First-principles data

PtSeTe, sheet by PW91 (remark: doubtful) => ionization potential 5.63 eV
cubic ScTaFe2 (space group Fm-3m), keeping the TiTaFe2 lattice by SevenNet-l3i5 (machine-learned potential) => longitudinal speed of sound in a polycrystal 5.361 km/s, transverse speed of sound in a polycrystal 2.235 km/s, elastic Debye temperature 314.6 K
trigonal Cs2ZrF6 (cesium hexafluorozirconate) (space group P-3m1) by LDA (remark: doubtful) => hole mass (harmonic mean over directions) 2.362 m_e
monoclinic ZrO2 (zirconia) (space group C2/m) by PBEsol0 => calculated smallest direct gap 7.073 eV [experiment: ZrO2 (monoclinic, P21/c): smallest direct gap = 5.3 eV (electron energy loss spectroscopy)]
TiO2 (space group P42/nmc) by HSE06 => calculated band gap 3.98 eV [experiment: TiO2 (anatase, I41/amd): band gap = 3.2 eV (bulk value)]
tetragonal TiAu2 (space group I4/mmm), ε_biax = +1.6% in the (001) plane by GGA-PBE => volume 17.6 Å³ per atom [experiment: unstrained TiAu2 (I4/mmm): volume = 16.74 Å³/atom (diffraction)]
trigonal ordered NbS0.5SeTe0.5 (space group P3m1), ε_biax = +0.5% in the (0001) plane by PBE+D3(BJ) => volume 21.7 Å³ per atom
CsLiO (space group Cmcm) by GGA-PBEsol => bulk modulus 22 GPa